DFT results

Task: estimate the r²SCAN result for MgHfSb in P4/nmm, tetragonal.
Answer: lattice parameter a 4.293 Å, cell length c 7.393 Å, mass per unit volume 7.913 g/cm³ and ⟨d_NN⟩ 2.935 Å

Q: What does r²SCAN give for ordered Ga₀.₇₅Al₀.₂₅N in R3m, rhombohedral (-0.8% [112̄0] uniaxial strain)?
A: The calculated bandgap energy is 2.60 eV.
In experiments on Ga0.75Al0.25N (alloy, P63mc), the band gap is 3.95 eV (film, 106 nm, 300 K, spectroscopic ellipsometry).

Q: What does HSE give for LaYO2F2 in P4mm?
A: The calculated bandgap energy is 5.92 eV.

Task: estimate the PET-OMat-S+D3(BJ) (machine-learned potential) result for HfZrTiS₆ in P3m1, trigonal.
Answer: E_f -1.57 eV atom⁻¹

Task: estimate the MACE-MPA-0 (machine-learned potential) result for PbCd3S4 in Cm (+2% biaxial strain in the (100) plane).
Answer: cell volume per atom 28.2 Å³/atom

Task: estimate the r²SCAN result for FePt2Ni in P4/mmm (-1.5% uniaxial strain along [001]).
Answer: mean transverse strain ε_trans 0.545 %

Q: What does optB86b-vdW give for Ir3PtAl4 in Pmmm (remark: doubtful: it includes the strain energy of another functional's geometry)?
A: The E_f is -0.93 eV atom⁻¹.

Q: What does GGA-PBEsol give for CuPbAsO₄ in P1̄, triclinic?
A: The E_f is -1.12 eV atom⁻¹.